First-principles data

Calculations on praseodymium(III) hydride (C2/m) with GGA-PBEsol yield a compression modulus of 86 GPa. Calculations on F$_6$FeMo (C2/m) with r2SCAN+U yield a compression modulus of 30 GPa. Calculations on Pd$_2$Te (Pnma) with r²SCAN yield a compression modulus of 111 GPa. With r2SCAN+U, we obtain for CaFeO2 (C2/m) a compression modulus of 124 GPa. Calculations on TeO2 (P42/mnm) with r2SCAN+rVV10 yield a compression modulus of 164 GPa. Measurements on TeO2 (P43212) find a bulk modulus of 48.7 GPa (single crystal, resonant ultrasound down to 10 K). With r²SCAN, we obtain for SiW (P$\bar{6}$m2) a compression modulus of 230 GPa. Calculations on As$_4$MoNb$_2$Zr (Pm) with r²SCAN yield a compression modulus of 140 GPa. With r²SCAN, we obtain for Ir$_3$NiU$_2$ (P6$_3$/mmc) a compression modulus of 198 GPa.